formula	space group	case	theory	remark	result	observed
NbFe₆Ir	P4/mmm, no. 123	-	WC	-	near-Fermi-level density of states (DOS, window half-width ≈ 0.2 eV) 0.844 states/eV per atom; spin polarization P close to the Fermi level -8.05 %; highest spin magnetic moment among all atomic sites 2.577 μ_B; orbital magnetic moment of the most magnetic element 0.079 μ_B	-
Cr4Mg	I4/m	on the lattice of Cr4Al	OFR2	-	near-Fermi-level density of states (DOS, window half-width ≈ 0.2 eV) 0.797 states/eV per atom	-
PdNiGe2	P21/m	at 6 GPa	DFT-LDA	-	near-Fermi-level density of states (DOS, window half-width ≈ 0.2 eV) 0.327 states/eV per atom	-
Sc4PTeSeS	P2/m	-	r²SCAN	-	near-Fermi-level density of states (DOS, window half-width ≈ 0.2 eV) 0.454 states/eV per atom	-
Ni5Cu2	Immm	-	HSEsol	-	near-Fermi-level density of states (DOS, window half-width ≈ 0.2 eV) 0.246 states/eV per atom; spin polarization P close to the Fermi level -19.35 %; highest spin magnetic moment among all atomic sites 0.957 μ_B	-
CuAu₆In₂	C2/m, no. 12	-	BLYP	-	near-Fermi-level density of states (DOS, window half-width ≈ 0.2 eV) 0.295 states/eV per atom	-
ordered Hf₀.₂Ti₀.₈N	I4/mmm, no. 139	-	r²SCAN	-	near-Fermi-level density of states (DOS, window half-width ≈ 0.2 eV) 0.412 states/eV per atom; Hill-averaged shear modulus GH 188.8 GPa; modulus of elasticity (Hill average) 463.8 GPa; single-crystal elastic constant C11 532.6 GPa; single-crystal elastic constant C12 201.6 GPa; single-crystal elastic constant C13 133.1 GPa	Hf0.2Ti0.8N (alloy, Fm-3m): Young's modulus 447 GPa (film, Berkovich nanoindentation)
Ga₄S₄SeTe	C2/m, no. 12	12 GPa	DFT-LDA	-	near-Fermi-level density of states (DOS, window half-width ≈ 0.2 eV) 0.381 states/eV per atom	-
LaPd₃Ni₂	P6/mmm, no. 191	-	BLYP	-	near-Fermi-level density of states (DOS, window half-width ≈ 0.2 eV) 0.984 states/eV per atom	-
Mo₂CrPtN	P4/mmm, no. 123	-	DFT-LDA	-	near-Fermi-level density of states (DOS, window half-width ≈ 0.2 eV) 0.979 states/eV per atom; highest spin magnetic moment among all atomic sites 0.000 μ_B; spin polarization P close to the Fermi level -0.91 %	-
PdCoNiAuIn₆	Pm, no. 6	-1.5% (001) biaxial strain	GGA-PBEsol	-	near-Fermi-level density of states (DOS, window half-width ≈ 0.2 eV) 0.361 states/eV per atom; half-trace of the in-plane stress tensor (compression negative) -2.681 GPa	-
cubic PbVO₃	Pm-3m, no. 221	-	GGA-PBEsol	-	near-Fermi-level density of states (DOS, window half-width ≈ 0.2 eV) 0.362 states/eV per atom; spin polarization P close to the Fermi level 17.00 %	-
CrPt₄CoP	P4/mmm, no. 123	-	PBEsol+SOC	doubtful	near-Fermi-level density of states (DOS, window half-width ≈ 0.2 eV) 1.071 states/eV per atom; highest spin magnetic moment among all atomic sites 2.523 μ_B; max. abs. orbital moment on a single atom 0.121 μ_B	-
Nb₂Mo₅	C2/m, no. 12	-1.5% (001) biaxial strain	r²SCAN	-	near-Fermi-level density of states (DOS, window half-width ≈ 0.2 eV) 0.495 states/eV per atom; strain-induced change in total energy 10.50 meV/atom; half-trace of the in-plane stress tensor (compression negative) -6.940 GPa	-
Zr4C3P	R-3m	-	TM	-	near-Fermi-level density of states (DOS, window half-width ≈ 0.2 eV) 0.166 states/eV per atom	-
CoRu₂Fe	P4/mmm, no. 123	-	GGA-PBEsol	-	near-Fermi-level density of states (DOS, window half-width ≈ 0.2 eV) 1.264 states/eV per atom; average vF 3.874 10⁵ m/s; spin polarization P close to the Fermi level -4.35 %; highest spin magnetic moment among all atomic sites 0.477 μ_B; orbital magnetic moment of the most magnetic element 0.015 μ_B	-